DFT results

When CaHfPd₇Hg₃ in Pm, #6 (in the unit cell of CaHfCu₇Hg₃) is calculated with DFT (PBE), the density of states within about 0.4 eV of the Fermi energy is 0.377 states/eV per atom.

When ZnAl in Fd-3m (on the lattice of LiAl) is calculated with DFT (r2SCAN), the mean NN distance is 2.740 Å and the mean bond length between the Zn site and its 8 nearest neighbours is 2.740 Å.

When GaSBr in Pmmn, #59 (-2.4% [010] uniaxial strain) is calculated with PBE+D3(BJ), the lowest q = 0 optical phonon frequency ν_opt (minus sign if imaginary) is 66.74 1/cm, the mean clamped-ion dielectric constant is 6.360 and the long-wavelength index of refraction (isotropic average) is 2.522.

When CSi2O6 in C2 is calculated with PBEsol+D3(BJ), the electron effective mass m* is 0.53 m₀.

When ordered Sn₀.₂Ge₀.₄Si₀.₄ in Cm, #8 ((001) biaxial strain, ε = +0.5%) is calculated with HSE06@PBE, the computed band gap is 0.80 eV.

We ran optB88-vdW on MgCdSnGeO₆ in R3, #146 ((0001) biaxial strain, ε = -3%) and found that its electron effective mass m* is 0.25 m₀.

We ran DFT (PBEsol) on TiSi in Cmmm, #65 and found that its E_f is -0.62 eV/atom. Experimentally, TiSi (orthorhombic, Pnma) has a formation enthalpy of -39.2 kcal/mol.

We ran DFT-LDA on Na₂MgSe₂ in Ibam, #72 (+2.4% [001] uniaxial strain) and found that its computed band gap is 2.07 eV.

When ZrN in P6₃/mmc, #194 is calculated with DFT (PBEsol), the cell volume per atom is 12.3 A^3/atom. As measured, ZrN (Fm-3m) has a volume of 11.99 Å³/atom (diffraction).

We ran DFT (PBEsol) on ordered In₀.₅Al₁.₅O₃ in R32, #155 ((0001) biaxial strain, ε = +2%) and found that its cell volume per atom is 9.8 A^3/atom.

We ran DFT-LDA on a sheet of YTe₂I₂ and found that its electron affinity (EA) is 4.74 eV.

When bulk Janus 3R-MoSSe ((0001) biaxial strain, ε = -2%) is calculated with DFT (PBE), the mh* (harmonic average over directions) is 0.931 m₀.

When Ga2SeS in P-6m2 is calculated with PBE+D3, the elastic stiffness coefficient c33 is 55.08 GPa, the elastic stiffness coefficient c44 is 12.41 GPa and the polycrystalline Poisson's ratio ν (Hill average) is 0.237.

We ran MACE-MPA-0 (machine-learned potential) on ordered In₀.₅Al₀.₅Sb in Cm, #8 and found that its cell volume per atom is 26.2 A^3/atom.

When Li₆NbAsO₈ in P2, #3 (+1% [010] uniaxial strain) is calculated with DFT (PBEsol), the cell volume per atom is 9.0 A^3/atom.

When zircon-type LuPO₄ in I4₁/amd, #141 is calculated with DFT (PBE) (remark: without LO-TO splitting), the highest-frequency Γ mode without LO–TO splitting is 1020 1/cm. Experiment gives LuPO4 (I41/amd) a highest zone-centre phonon of 1069 cm⁻¹ (single crystal, polarized micro-Raman at room temperature).

When CsKHCl in P4mm, #99 (+1.2% [001] uniaxial strain) is calculated with DFT (r2SCAN), the electron effective mass m* is 0.93 m₀.

We ran DFT-LDA on In₂S₃ in R3̄m, #166 ((0001) biaxial strain, ε = -0.75%) and found that its computed band gap is 0.34 eV. Experimentally, unstrained In2S3 (β, I41/amd) has a band gap of 2.1 eV (indirect).

When AlBNAs in P6̄m2, #187 is calculated with PBE+D3, the cell volume per atom is 16.6 A^3/atom.

When AlB₅N₆ in Amm2, #38 is calculated with rev-vdW-DF2 (remark: doubtful: it includes the strain energy of another functional's geometry), the E_f is -1.10 eV/atom.

When Mg2Mn2Ta2O9 in P-3c1 is calculated with DFT (r2SCAN), the magnetization M is 0.00 μ_B/atom.

When Pd₆Si₂Ge in P6̄, #174 is calculated with DFT (PBEsol), the cell volume per atom is 14.2 A^3/atom.

We ran rigid-ion Morse (force field) on SnSi₂O₆ in C2, #5 (under 3 GPa pressure) and found that its cell volume per atom is 13.3 A^3/atom.

We ran DFT (PBEsol) on ordered Sc₀.₅In₀.₅N in R3̄m, #166 ((0001) biaxial strain, ε = -2.4%) and found that its lattice strain perpendicular to the (0001) planes is 1.390 %.

When AuCd in P63/mmc is calculated with DFT (PBE), the mean NN distance is 2.822 Å, the lattice constant a is 4.404 Å, the c lattice constant is 5.506 Å and the mean bond length between the Cd site and its 6 nearest neighbours is 2.892 Å.

When MgY₂NiCd in Cmmm, #65 is calculated with LAK (remark: doubtful: it includes the strain energy of another functional's geometry), the E_f is -0.24 eV/atom.

We ran PET-OMat-S (machine-learned potential) on Fe₄C in Pm3̄m, #221 (in the unit cell of Fe₄N) and found that its shear modulus (VRH average) is 41.39 GPa, its aggregate Young's modulus Y (VRH) is 115.3 GPa, its elastic stiffness coefficient c11 is 281.0 GPa, its elastic stiffness coefficient c12 is 127.0 GPa, its elastic stiffness coefficient c44 is 26.59 GPa and its polycrystalline Poisson's ratio ν (Hill average) is 0.392.

We ran PBE+D3(BJ) on TlInS₃ in R3m, #160 ((0001) biaxial strain, ε = +2%) and found that its lattice strain perpendicular to the (0001) planes is -2.304 %.

We ran DFT (PBE) on MnTe in Fm3̄m, #225 ((111) biaxial strain, ε = +0.5%) (remark: not the ground state) and found that its density of states at the Fermi energy is 0.741 states/eV per atom, its mean Fermi velocity ⟨vF⟩ is 5.217 10⁵ m/s, its spin polarization ratio near the Fermi energy is -34.54 %, its maximum local spin moment is 4.017 μ_B and its average in-plane normal stress (+ tensile, − compressive) is 0.429 GPa. In the lab, unstrained MnTe (NiAs type, P63/mmc) shows an ordered moment of 5 μB (for Mn).

We ran DFT (PBEsol) on Ge₂SiN₄ in I4̄2d, #122 ((001) biaxial strain, ε = +2%) and found that its cell volume per atom is 10.9 A^3/atom.

When WC-type NbN ((0001) biaxial strain, ε = -1.5%) is calculated with DFT (PBE), the density of states within about 0.2 eV of the Fermi energy is 0.104 states/eV per atom, the strain energy Es is 11.93 meV per atom and the average in-plane normal stress (+ tensile, − compressive) is -11.52 GPa.

When a sheet of NaBiCl4 (+1% biaxial strain in its plane) is calculated with PBEsol+D3, the ionization energy is 7.46 eV.